{"compound": "hcp Hf", "space_group": "P63/mmc", "method": "DFT (LDA)", "volume [Å3/atom]": 20.9, "expt.": "volume = 22.35 Å³/atom (diffraction)"}
{"compound": "bcc rubidium", "system": "+2.4% equibiaxial strain in (111), other strain components zero", "method": "DFT (PBEsol)", "basal-plane ρ_e-ph at 300 K [μΩ-cm]": 18.07, "phonon-limited resistivity along the c axis at 300 K [μΩ-cm]": 16.78, "electron-phonon coupling parameter": 0.204, "electronic MFP λ_e (T = 300 K) [nm]": 15.28, "expt.": "unstrained Rb (bcc, Im-3m): resistivity = 13.1 μΩ cm (298 K), resistivity = 12.5 μΩ cm (293.15 K)"}
{"compound": "trigonal AlNbCP", "space_group": "#156", "method": "DFT (PBEsol)", "elastic stiffness coefficient c13 [GPa]": 61.41, "elastic stiffness coefficient c33 [GPa]": 230.5, "elastic stiffness coefficient c44 [GPa]": 49.32, "Drude ħω_p (rms average over x, y and z) [eV]": 4.269, "free-carrier plasma energy in the ab plane [eV]": 3.691, "ω_p ∥ c [eV]": 5.238}
{"compound": "c-boron nitride", "system": "biaxially strained by -2% in the (111) plane", "method": "DFT (PBEsol)", "volume [Å3/atom]": 5.7, "expt.": "unstrained BN (F-43m): volume = 5.91 Å³/atom (diffraction)"}
{"compound": "rhombohedral NaTaP2", "space_group": "#166", "method": "DFT (LDA)", "density of states N(E) averaged over approximately E_F ± 0.2 eV [states/eV per atom]": 0.331, "Fermi velocity averaged over the Fermi surface [10⁵ m/s]": 5.288}
{"compound": "MgS2", "space_group": "Pa-3", "method": "DFT (PBEsol)", "theoretical direct gap E_g,dir [eV]": 2.507}
{"compound": "Au2S", "space_group": "Pn-3m", "system": "-1% biaxial strain in the (001) plane", "method": "PBEsol+D3", "volume [Å3/atom]": 23.4, "expt.": "unstrained Au2S (Pn-3m): volume = 21.09 Å³/atom (diffraction)"}
{"compound": "Sr2ZnAs2", "space_group": "I4/mmm", "method": "HSE06@PBE", "theoretical electronic band gap [eV]": 1.00}
{"compound": "trigonal CaZn2P2", "space_group": "#164", "system": "uniaxial strain ∥ [0001]: -3%, transverse dimensions constant", "method": "DFT (PBEsol)", "electron band mass [m0]": 0.32}
{"compound": "trigonal HfZr2CN2", "space_group": "#156", "method": "DFT (PBEsol)", "volume [Å3/atom]": 12.0}
{"compound": "tetragonal In2AlP3", "space_group": "#119", "method": "PBE0@PBE", "theoretical electronic band gap [eV]": 2.80}
{"compound": "tetragonal GeSi3", "space_group": "#115", "system": "+3.6% equibiaxial strain in (110), other strain components zero", "method": "GFN1-xTB (tight binding)", "theoretical direct gap E_g,dir [eV]": 0.501}
{"compound": "tetragonal TaSiC2", "space_group": "#115", "method": "rSCAN", "remark": "doubtful: it includes the strain energy of another functional's geometry", "formation energy per atom [eV atom⁻¹]": 0.12}
{"compound": "hexagonal ZrWC2", "space_group": "#187", "method": "DFT (r2SCAN)", "density of states N(E) averaged over approximately E_F ± 0.2 eV [states/eV per atom]": 0.148, "Drude ħω_p (rms average over x, y and z) [eV]": 3.407, "free-carrier plasma energy in the ab plane [eV]": 2.860, "ω_p ∥ c [eV]": 4.297, "orientationally averaged ρλ figure of merit [10⁻¹⁶ Ω m²]": 26.67, "(ρλ)_ab [10⁻¹⁶ Ω m²]": 37.92}
{"compound": "moissanite-6H (silicon carbide)", "method": "DFT (PBEsol)", "volume [Å3/atom]": 10.4, "expt.": "volume = 10.36 Å³/atom (6-layer polytype, diffraction)"}
{"compound": "cubic ReO3", "space_group": "Pm-3m", "method": "DFT (r2SCAN)", "volume [Å3/atom]": 13.3, "expt.": "volume = 13.02 Å³/atom (diffraction)"}